Formula	Space group	System	Functional	V/N [Å^3/atom]	measured
KPb4B3N6	Im-3m, #229	-	r²SCAN	17	-
Ta3Sb4	C2/m	-	r2SCAN+rVV10	22	-
Pt4CuSb3	Cmcm, #63	-	r2SCAN+rVV10	19	-
RuIrO5	P21, #4	-	r2SCAN+rVV10	11	-
Ti3N3Te	P4/mmm	no spin	r²SCAN	13	-
AgPS4	P-1, #2	-	rev-vdW-DF2	25	-
ZrFeRu2B4	P-6m2, #187	-	r²SCAN	11	-
NiAs-type MnO	-	-	r2SCAN+U	11	MnO (Fm-3m): volume 10.99 Å³/atom (diffraction)
LiCo2F6	C2	-	r2SCAN+U	11	-
RbSbO3	P-31c, #163	-	r²SCAN	17	-
P	C2/m	-	r2SCAN+rVV10	18	P (Cmce): volume 19.03 Å³/atom (293 K, diffraction)
Mg4InPSe4	Pmn21, #31	-	r2SCAN+rVV10	21	-
YNi2Au3	Pca21	-	r²SCAN	17	-
GeV2S7	P1	-	r2SCAN+rVV10	22	-
ordered BeTe0.5Se0.5	Pmm2, #25	-	r2SCAN+rVV10	20	-
BiGaO2	P1, #1	-	r2SCAN+rVV10	16	-